First-principles data

Measurements on HfSi (Pnma) find a volume of 16.97 Å³/atom (diffraction). We ran PBEsol on FeB-type HfSi (space group No. 62) and found that its V/N is 16.7 A^3/atom.
As measured, AlN (P63mc) has a C33 of 395 GPa (wurtzite), a C44 of 118 GPa and a C66 of 135 GPa (wurtzite, 300 K, from (C11-C12)/2). When AlN is calculated with BEEF-vdW, the C33 is 360 GPa, the C44 is 115 GPa and the C66 is 127 GPa.
Experimentally, TiO2 (P42/mnm) has a refractive index of 2.616 (rutile, at 589 nm, lower of two principal indices) and a size of the birefringence of 0.287 (rutile, at 589 nm). We ran B3LYP on rutile TiO2 (space group No. 136) (remark: of the electrons alone, at long wavelengths) and found that its refraction index is 2.50 and its refractive index anisotropy (Δn) is 0.239.
We ran vdW-DF-cx on Cu4YBa2O8 (space group No. 65) and found that its E_f is -1.81 eV atom⁻¹.
Measurements on MnS (Fm-3m) find an ordered moment of 5 μB (α, for Mn, low temperature, neutron diffraction). We ran rVV10 on alpha-MnS (space group Fm-3m) and found that its Mn spin magnetic moment ms is 4.07 μB.
Experimentally, Sn3CdCs2Se8 (P212121) has a volume of 33.44 Å³/atom (293 K, diffraction). When Sn3CdCs2Se8 (space group No. 19) is calculated with r2SCAN+D4, the V/N is 34.2 A^3/atom.
Measurements on YH2 (Fm-3m) find a volume of 11.71 Å³/atom (diffraction). When fcc YH2 is calculated with vdW-DF3-opt2, the V/N is 11.6 A^3/atom.
Experiment gives BeSO4 (I-4) a formation enthalpy of -281 kcal/mol (298 K). We ran MACE-MPA-0 (a learned potential that was trained on PBE), at its own relaxed structure and not DFT's on alpha-BeSO4 and found that its E_f is -1.77 eV atom⁻¹.